Calculated properties

When HfTeSe₄ [C2/m, monoclinic] is calculated with rev-vdW-DF2, the volume is 26.5 Å³ per atom. We ran DFT-PBEsol on Li2MgI4 [P-1] and found that its volume is 29.4 Å³ per atom. We ran PET-OMat-S (machine-learned potential) on lead scandium tantalum oxide [Pmm2, orthorhombic] and found that its volume is 14.2 Å³ per atom. We ran DFT-PBEsol on Pt₃Ni₃Cd₂ [Pmmm, orthorhombic] (non-spin-polarized) and found that its volume is 14.2 Å³ per atom. When TiNiGe [P6̄2m, hexagonal] ((101̄0) biaxial strain, ε = -0.8%) is calculated with DFT-r2SCAN, the volume is 13.6 Å³ per atom. When RbAuSe [Cmcm] (-1% biaxial strain in the (001) plane) is calculated with DFT-PBEsol, the volume is 31.6 Å³ per atom. When unstrained RbAuSe (Cmcm) is measured, the volume is 31.76 Å³/atom (diffraction). We ran DFT-PBEsol on Be₂Hg₃S₄Se [Imm2, orthorhombic] and found that its volume is 20.9 Å³ per atom. We ran SevenNet-l3i5 (machine-learned potential) on Ti₂Nb₂MoNi [P4mm, tetragonal] and found that its volume is 16.1 Å³ per atom. When Ba2SrCoSe6 [Fm-3m] is calculated with PET-OMat-S (machine-learned potential), the volume is 28.9 Å³ per atom. We ran DFT-PBEsol on Cs₄CrGeBr₁₂ [R3̄m, rhombohedral] and found that its volume is 32.9 Å³ per atom. We ran DFT-HSE06 on RuCo6Ag3 [P3m1] (+1.2% uniaxial strain along [1-100]) (remark: doubtful) and found that its volume is 14.4 Å³ per atom. When Mg₄ZnSe₅ [R3m, rhombohedral] is calculated with DFT-PBEsol, the volume is 25.4 Å³ per atom. We ran DFT-r2SCAN on BeAu₂SiTe₄ [I4̄2m, tetragonal] and found that its volume is 27.7 Å³ per atom. We ran rVV10 on C₇H₃ClN₂O₂ [P1̄, triclinic] ((001) biaxial strain, ε = +0.75%) and found that its volume is 12.2 Å³ per atom. In the lab, unstrained C7H3ClN2O2 (P-1) shows a volume of 12.91 Å³/atom (294 K, diffraction). When Zr₅Cr [Cmmm, orthorhombic] is calculated with DFT-PBEsol (remark: doubtful: it relaxed to a cell whose proportions differ from the given one's by over 8%), the volume is 20.3 Å³ per atom. We ran DFT-PBEsol on β-quartz silicon(IV) oxide (-1.6% [0001] uniaxial strain) and found that its volume is 13.7 Å³ per atom. Measurements on unstrained SiO2 (P6222) find a volume of 13.23 Å³/atom (diffraction).